{"formula": "Pt2Pd2SiGe", "sg": "#99", "xc": "DFT (r2SCAN)", "volume [Å³/atom]": 15.5}
{"formula": "HfTa2TiSe8", "sg": "Cm", "xc": "rVV10", "volume [Å³/atom]": 23.4}
{"formula": "LaCoSb2", "sg": "#129", "xc": "DFT (r2SCAN)", "volume [Å³/atom]": 24.7}
{"formula": "Hf5VNb2Co4", "sg": "#139", "xc": "SevenNet-0 (machine-learned potential)", "volume [Å³/atom]": 16.5}
{"formula": "RuNi3GeSi3", "sg": "#146", "xc": "DFT (r2SCAN)", "volume [Å³/atom]": 11.9}
{"formula": "NiPdCu4Zn6", "sg": "#139", "xc": "DFT (r2SCAN)", "volume [Å³/atom]": 12.6}
{"formula": "PdPtCu2O4", "sg": "#10", "xc": "DFT (PBEsol)", "volume [Å³/atom]": 11.0}
{"formula": "ilmenite-type calcium metastannate", "xc": "hybrid DFT (HSE06)", "volume [Å³/atom]": 13.3, "lab value": "volume = 13.29 Å³/atom (diffraction)"}
{"formula": "CaZn2Al2", "sg": "#139", "xc": "DFT (PBEsol)", "remark": "doubtful: it relaxed to a cell whose proportions differ from the given one's by over 8%", "volume [Å³/atom]": 18.7}
{"formula": "MnScBiFeO6", "sg": "#146", "xc": "DFT (r2SCAN)", "volume [Å³/atom]": 11.2}
{"formula": "Hf6Sn2Ge", "sg": "P-62m", "xc": "DFT (PBEsol)", "volume [Å³/atom]": 20.6}
{"formula": "Pd3NiSi4", "sg": "#6", "xc": "PET-OMat-S (machine-learned potential)", "volume [Å³/atom]": 14.3}
{"formula": "Ca2Bi2Te3SeBr2", "sg": "#8", "xc": "DFT (r2SCAN)", "volume [Å³/atom]": 35.5}
{"formula": "MgZnSiGeP4", "sg": "#82", "xc": "PET-OMat-S (machine-learned potential)", "volume [Å³/atom]": 20.9}
{"formula": "CoAgCu", "sg": "#12", "xc": "DFT (r2SCAN)", "volume [Å³/atom]": 13.3}
{"formula": "ZnCd4S5", "sg": "#82", "xc": "DFT (PBEsol)", "volume [Å³/atom]": 23.6}
{"formula": "MgLa3Al2", "sg": "#164", "xc": "DFT (r2SCAN)", "volume [Å³/atom]": 28.8}
{"formula": "LaY2Ag6Al6", "sg": "#69", "xc": "hybrid DFT (HSE06)", "volume [Å³/atom]": 20.7}
{"formula": "B20 RuGe", "xc": "MACE-MPA-0 (machine-learned potential)", "volume [Å³/atom]": 14.6}
{"formula": "IrPdGe2", "sg": "#31", "xc": "r2SCAN+SOC", "volume [Å³/atom]": 15.8}
{"formula": "CuGaO2 (copper(I) gallium oxide)", "sg": "#63", "xc": "SevenNet-l3i5 (machine-learned potential)", "volume [Å³/atom]": 11.4, "lab value": "CuGaO2 (R-3m): volume = 11.32 Å³/atom (diffraction)"}
{"formula": "SrCa3Zn4O8", "sg": "#6", "xc": "DFT (r2SCAN)", "volume [Å³/atom]": 12.5}
{"formula": "La2TiN2S2", "sg": "I4/mmm", "xc": "hybrid DFT (HSE06)", "volume [Å³/atom]": 17.4}
{"formula": "Hf3Ti3Ge2Si", "sg": "P-62m", "xc": "PET-OMat-S (machine-learned potential)", "volume [Å³/atom]": 17.7}
{"formula": "Y2Ni3InGe4", "sg": "#115", "xc": "r2SCAN+rVV10", "volume [Å³/atom]": 16.9}
{"formula": "Al2PSb", "sg": "#166", "xc": "DFT (r2SCAN)", "volume [Å³/atom]": 19.5}
{"formula": "CaNbRh2", "sg": "#123", "xc": "DFT (r2SCAN)", "volume [Å³/atom]": 18.4}
{"formula": "Nb2Pd", "sg": "I4/mcm", "xc": "PET-MAD-S 1.6 (machine-learned potential)", "volume [Å³/atom]": 17.5}
{"formula": "MgScGaSe4", "sg": "#16", "xc": "DFT (LDA)", "volume [Å³/atom]": 25.8}
{"formula": "hexagonal tantalum disilicide", "xc": "DFT (LDA)", "volume [Å³/atom]": 14.2, "lab value": "volume = 14.47 Å³/atom (diffraction)"}
{"formula": "V2AgS4", "sg": "#44", "xc": "DFT (r2SCAN)", "volume [Å³/atom]": 19.3}
{"formula": "LaCrS3", "sg": "#62", "xc": "PET-OMat-S (machine-learned potential)", "volume [Å³/atom]": 19.8}